r²SCAN gives cubic perovskite KCaF3 a calculated band gap of 7.1 eV. In experiments on KCaF3 (Pnma), the band gap is 10.86 eV.

LDA gives LuBi2O4I [P4/mmm] a calculated band gap of 1.4 eV.

GW (G0W0@PBE) predicts that rock-salt NaF [Fm-3m] has a calculated band gap of 10.6 eV. Measurements on NaF (Fm-3m) find a band gap of 11.6 eV (NaCl structure).

r²SCAN gives BAlP2 [P-4m2] a calculated band gap of 1.0 eV.

LDA gives rock salt TaC (at 6 GPa) a calculated band gap of 0.0 eV.

r2SCAN+D3(BJ) gives trigonal GaBPSb [P3m1, #156] (ε_[0001] = -3%, uniaxial) a calculated band gap of 0.7 eV.

PBE0@PBE predicts that rhombohedral BeZnSe2 [R3m, #160] (+0.5% (0001) biaxial strain) has a calculated band gap of 4.1 eV.

r²SCAN gives C15 LaMg2 [Fd-3m, #227] a calculated band gap of 0.0 eV. Measurements on LaMg2 (Fd-3m) find a band gap of 0 eV (C15, a metal, no gap).

GGA-PBEsol predicts that tetragonal TaNb2 [I4/mmm, #139] has a calculated band gap of 0.0 eV.

r²SCAN predicts that β-cristobalite SiO2 [I-42d, #122] has a calculated band gap of 6.4 eV. As measured, SiO2 (phase not stated) has a band gap of 9.0 eV (300 K).

PBE0@PBE gives trigonal YAl2N3 [P-3m1, #164] a calculated band gap of 2.5 eV.

HSE06@PBE predicts that half-Heusler HfPtGe has a calculated band gap of 1.4 eV.

HSE gives trigonal ordered Sc0.5In0.5N [P3m1, #156] (-3% (0001) biaxial strain) a calculated band gap of 2.5 eV.

PBE0@PBE gives cubic BAs [F-43m, #216] (+2.4% equibiaxial strain in (110), other strain components zero) a calculated band gap of 2.3 eV. In the lab, unstrained BAs (cubic (zinc blende), F-43m) shows a band gap of 1.82 eV (single crystal, 300 K, UV-visible absorption).

HSE06@PBE gives rock salt MgS [Fm-3m, #225] a calculated band gap of 3.9 eV.

GGA-PBEsol predicts that hexagonal CaPt5 [P6/mmm, #191] has a calculated band gap of 0.0 eV.

non-SCC DFTB (tight binding) predicts that cubic BN [F-43m, #216] (ε_[110] = -1%, uniaxial) has a calculated band gap of 8.8 eV. In experiments on unstrained BN (cubic, F-43m), the band gap is 6.5 eV (300 K).

PBE+D3 gives B1 CaTe (+2% (001) biaxial strain) a calculated band gap of 1.6 eV. When unstrained CaTe (Fm-3m) is measured, the optical gap is 4.1 eV.

GGA-PBEsol gives CV2 [P-3m1] a calculated band gap of 0.0 eV. When VC0.5 (alloy, orthorhombic, Pbcn) is measured, the band gap is 0 eV (a metal, no gap).

HSE06@PBE predicts that rhombohedral KO3Nb [R3m, #160] has a calculated band gap of 4.0 eV.

GGA-PBE gives LiF a calculated band gap of 8.8 eV. When it is measured, the band gap is 13.6 eV (NaCl structure).

GGA-PBEsol gives cubic ordered K0.75Li0.25F [Pm-3m, #221] a calculated band gap of 5.7 eV.

AM05 predicts that AgCd [Pm-3m] has a calculated band gap of 0.0 eV. Experimentally, it has a band gap of 0 eV (metallic, no gap).

PBEsol+D3(BJ) gives trigonal BaMg2Sb2 [P-3m1, #164] a calculated band gap of 0.7 eV.

r²SCAN gives V3HfCN3 [P4mm] (on the lattice of Ti3HfCN3) (remark: doubtful) a calculated band gap of 0.0 eV.

HSE predicts that trigonal ordered Sc0.5Al0.5N [P3m1, #156] (-1.2% (0001) biaxial strain) has a calculated band gap of 4.4 eV.

HSE06@PBE predicts that InP (at 2 GPa) has a calculated band gap of 1.5 eV. Experimentally, InP (zincblende, F-43m) at ambient pressure has a band gap of 1.34 eV (300 K, direct).

GFN1-xTB (tight binding) predicts that tetragonal AlB3N4 [P-4m2, #115] has a calculated band gap of 2.2 eV.

r²SCAN gives NbN [P-62m] a calculated band gap of 0.0 eV. When NbN (phase not stated) is measured, the band gap is 0 eV (a metal, no gap).

GGA-PBE gives zinc-blende GaP [F-43m] a calculated band gap of 1.6 eV. Experiment gives GaP (F-43m) a band gap of 2.25 eV (zincblende, indirect).

r2SCAN+D3(BJ) gives monoclinic B2NP [Cm, #8] (ε_[010] = +0.75%, uniaxial) a calculated band gap of 0.0 eV.

LDA gives PbFCl-type SrFI a calculated band gap of 4.1 eV.